Hg2Zn2S3Se [P3m1, No. 156]
functional: r2SCAN
atomic volume: 23.5 Å^3/atom

ZrTiN2I2 [Pmm2], -1.6% uniaxial strain along [100]
functional: PBE+D3(BJ)
atomic volume: 21.9 Å^3/atom

ScYAl2O6 [P-3m1]
functional: PBEsol
atomic volume: 11.0 Å^3/atom

RbAsF6 [R-3, No. 148], -2.4% [0001] uniaxial strain
functional: PBE
atomic volume: 17.8 Å^3/atom

ScAl2BN4 [Cm, No. 8]
functional: PBE+D3(BJ)
atomic volume: 9.1 Å^3/atom

B1 CsCl, -2% [110] uniaxial strain
functional: PBEsol
atomic volume: 40.6 Å^3/atom
expt.: unstrained CsCl (Fm-3m): volume 43.24 Å³/atom (diffraction)

Cs2MnPtI6 [P-3m1]
functional: PBE
atomic volume: 41.5 Å^3/atom

lutetium aluminum niobium oxide Lu4AlNbO10 [Cc, No. 9]
functional: SevenNet-0+D3(BJ) (machine-learned potential)
atomic volume: 13.8 Å^3/atom

cubic Laves phase YFe2, ε_biax = -4.5% in the (111) plane
functional: PBE
atomic volume: 15.2 Å^3/atom

hafnium vanadium oxide HfVO4 [Cmmm, No. 65], -0.8% [100] uniaxial strain
functional: SevenNet-0 (machine-learned potential)
atomic volume: 11.5 Å^3/atom

Sb2TlP3 [P-6m2, No. 187]
functional: MACE-MPA-0 (machine-learned potential)
atomic volume: 29.0 Å^3/atom

SnSi3O8 [P3m1, No. 156]
functional: MACE-MPA-0+D3(BJ) (machine-learned potential)
atomic volume: 19.6 Å^3/atom

Na2Bi2Te3Se [Imm2, No. 44]
functional: LDA
atomic volume: 29.3 Å^3/atom

Ga2PAs [P3m1, No. 156]
functional: PET-OMAD-S (machine-learned potential)
atomic volume: 21.4 Å^3/atom

ScPdZn [Cmcm]
functional: r²SCAN+rVV10
atomic volume: 16.8 Å^3/atom

molybdenum phosphide MoP [F-43m, No. 216]
functional: PBEsol
atomic volume: 19.3 Å^3/atom
expt.: MoP (P-6m2): volume 14.35 Å³/atom (diffraction)